Computed values

Experimentally, HoCoO3 (Pnma) has a volume of 10.27 Å³/atom (diffraction).
Task: estimate the r2SCANh result for HoCoO3 in Pnma.
Answer: average volume per atom 10.0 Å³/atom

In experiments on CdS (P63mc), the cohesive energy is 538 kJ/mol, or 2.79 eV per atom (heats of formation).
Task: estimate the r2SCAN+rVV10 result for greenockite (cadmium monosulfide).
Answer: atomisation energy per atom 2.99 eV per atom

Q: What does BEEF-vdW give for Bi2Fe4O9 in Pbam (remark: in its own antiferromagnetic order)?
A: The net spin moment is 0.00 μB/atom.

Experimentally, AuI (P42/ncm) has a = 4.35 Å (AuI type, tetragonal).
Q: What does r2SCAN+rVV10 give for aurous iodide (AuI) in P4_2/ncm, tetragonal?
A: The length of lattice vector a is 4.249 angstrom and the c-axis length is 14.137 angstrom.

As measured, V2MnO4 (Fd-3m) has a volume of 11.04 Å³/atom (diffraction).
Task: estimate the PBE0 result for vuorelainenite (V2MnO4).
Answer: average volume per atom 11.0 Å³/atom

Measurements on SnBaS2 (P21/c) find a volume of 28.57 Å³/atom (diffraction).
Task: estimate the HSE06+D3 result for SnBaS2 in P2_1/c, monoclinic.
Answer: average volume per atom 27.4 Å³/atom

Experimentally, ZnSiP2 (I-42d) has a = 5.398 Å (chalcopyrite, X-ray diffraction).
Q: What does optB88-vdW give for chalcopyrite ZnSiP2 in I-42d?
A: The length of lattice vector a is 5.416 angstrom and the c-axis length is 10.538 angstrom.

In the lab, GaF3 (R-3c) shows a band gap of 9.8 eV.
Task: estimate the HSEsol result for rhombohedral gallium(III) fluoride.
Answer: calculated bandgap energy 7.76 eV